Calculated properties

Calculations on Fe2Co (10-10) (P-3m1) (10.3 Å film) with GGA-PBEsol yield a density of states within about 0.2 eV of the Fermi level of 0.682 states/eV per atom, a spin polarisation near the Fermi level of -38.17 % and a largest spin moment on one atom of 2.865 μB. With GGA-PBEsol, we obtain for a neutral Ra vacancy in Ra2MnF6 (P-3m1) (27-atom cell) a net spin moment of the cell of 13 μB. With HSE, we obtain for Sc2Mn3Zn2Cd2 (Fmm2) a density of states within about 0.4 eV of the Fermi level of 0.424 states/eV per atom and an energy of mixing from Sc2Mn3Zn4 and Sc2Mn3Cd4 in the Fmmm structure of 340.1 meV/atom. With HSE, we obtain for Bi substituting for P in EuAgP (P63/mmc) (1 in 8) a density of states within about 0.4 eV of the Fermi level of 0.038 states/eV per atom, a spin polarisation near the Fermi level of 86.55 %, a net spin moment of the cell of 56 μB and a largest spin moment on one atom of 6.954 μB. With GGA-PBEsol, we obtain for Ni2AuZn (P4/mmm) a transverse speed of sound in a polycrystal of 2.294 km/s and an elastic Debye temperature of 329.2 K. Calculations on FeCo4Ge (C2/m) with GGA-PBEsol yield a density of states within about 0.2 eV of the Fermi level of 1.020 states/eV per atom, a spin polarisation near the Fermi level of -50.93 %, a shear modulus (Hill average) of 82.13 GPa, a Young's modulus (Hill average) of 218.9 GPa, a largest spin moment on one atom of 2.338 μB and a Poisson's ratio (Hill average) of 0.333. Calculations on a neutral Ni vacancy (site 1 of 5) in CrNi14Cu (P4/mmm) (32-atom cell, from the pure elements) with GGA-PBEsol yield a defect formation energy of 1.6 eV. With GGA-PBEsol, we obtain for Rb substituting for Ba (site 2 of 2) in Ba2Bi2O7 (Imma) (1 in 8) a density of states within about 0.4 eV of the Fermi level of 0.434 states/eV per atom. Calculations on Ir substituting for Co (next to 8 Co) in Co3Ga (Fm-3m) (1 in 24) with PBEsol+DMFT yield a largest lasting moment of a d shell in the paramagnet of 1.693 μB and a largest instantaneous moment of a d shell of 1.918 μB. Calculations on wurtzite-derived BeSiN2 (100) (12.4 Å film) with r²SCAN yield a surface energy of 2.6 J/m². With HISS+SOC, we obtain for CsAuSe3 (001) (C2/c) (7.1 Å film) a calculated smallest direct gap of 2.804 eV. Calculations on a substitutional Ga impurity at the Zn site (Ga_Zn) (6-fold site) in MgZn3Sn2O8 (Imm2) (1 in 6) with HSE yield a calculated widest gap near the Fermi level of 2.511 eV and a calculated gap between filled and empty levels of 0.000 eV. Calculations on the (100) surface of perovskite SrHfS3 (Pnma) (14.1 Å film) with r²SCAN yield an electron affinity of 4.3 eV. With r²SCAN+SOC, we obtain for Bi substituting for Sn in BaAuSn (P63/mmc) (1 in 8) a density of states within about 0.4 eV of the Fermi level of 0.732 states/eV per atom. With HSE, we obtain for SrGeV2O8 (100) (C2/m) (4.2 Å film) an electron affinity of 5.1 eV. With MACE-MPA-0 (machine-learned potential), we obtain for In substituting for Y in YSc4O (Cmcm) (1 in 4) a substitution energy of -1.4 eV. With r²SCAN+D3(BJ)-ATM, we obtain for RhAsS (110) (P2_13) (4.1 Å film) an ionization potential of 5.3 eV. Calculations on Ir2Pd3 (10-11) (R-3m) (9.4 Å film) with r²SCAN yield a density of states within about 0.2 eV of the Fermi level of 1.316 states/eV per atom. With vdW-DF3-opt1, we obtain for ScIrBi (F-43m) (remark: doubtful: it includes the strain energy of another functional's geometry) an energy of formation of -0.6 eV per atom. With r²SCAN, we obtain for a substitutional B impurity at the Ga site (B_Ga) (next to 4 N) in Ga5AlN4P2 (R3) (1 in 10) a substitution energy of 3.0 eV. With r²SCAN, we obtain for CoPt8 (110) (I4/mmm) (11.7 Å film) a surface energy of 2.0 J/m². Calculations on LaAuO (11-20) (R-3m) (4.1 Å film) with GGA-PBEsol yield an electron affinity of 2.7 eV. With r²SCAN, we obtain for ScNbO4 (Pnc2) a calculated widest gap near the Fermi level of 3.820 eV and a calculated gap between filled and empty levels of 3.820 eV. Measurements on ScNbO4 (monoclinic wolframite-type, P2/c) find a band gap of 4.8 eV (powder, UV-vis diffuse reflectance). With HSE, we obtain for SrLaAg2Ge2 (11-20) (P-3m1) (6.8 Å film) a work function of 3.7 eV. With r²SCAN+D4, we obtain for a neutral vacancy on the N sublattice (V_N) (next to 1 Ga, 1 Si and 2 Zn) in Zn3Ga2Si3N8 (Cmm2) (32-atom cell) (remark: doubtful) a net spin moment of the cell of 0.333 μB and a largest spin moment on one atom of 0.038 μB. With SG4, we obtain for Y3Sn2Ge2 (Cmcm) a volume of 24 Å³ per atom. With HSE, we obtain for the (10-11) surface of CaZrO3 (R-3) (9.2 Å film) an electron affinity of 1.2 eV. Calculations on a substitutional Cr impurity at the Nb site (Cr_Nb) in A15 Nb3In (1 in 24) with HSE (remark: doubtful: the cell isn't fully relaxed) yield a density of states within about 0.4 eV of the Fermi level of 0.786 states/eV per atom, a spin polarisation near the Fermi level of -1.09 %, a net spin moment of the cell of 4.663 μB and a largest spin moment on one atom of 3.865 μB. With DD-r²SCANH, we obtain for a neutral Cd antisite on the Ni site (Cd_Ni) in NiCdF6 (R-3) (32-atom cell) a calculated gap between filled and empty levels of 2.523 eV, a net spin moment of the cell of 2 μB and a largest spin moment on one atom of 0.312 μB. With GGA-PBEsol, we obtain for a neutral Pt antisite on the Ag site (Pt_Ag) in PtAu4Ag (Cmmm) (36-atom cell) a density of states within about 0.4 eV of the Fermi level of 0.339 states/eV per atom. With GGA-PBEsol, we obtain for a neutral Sn interstitial (Sn_i) in Sn5Ge10Si (P3m1) (48-atom cell) (remark: doubtful: a reported test of magnetic order or of stability may not show what is said of it) a largest shift of a host atom of 3.250 Å. Calculations on Nb3Au2 (110) (I4/mmm) (9.5 Å film) with HSE yield a density of states within about 0.2 eV of the Fermi level of 0.528 states/eV per atom.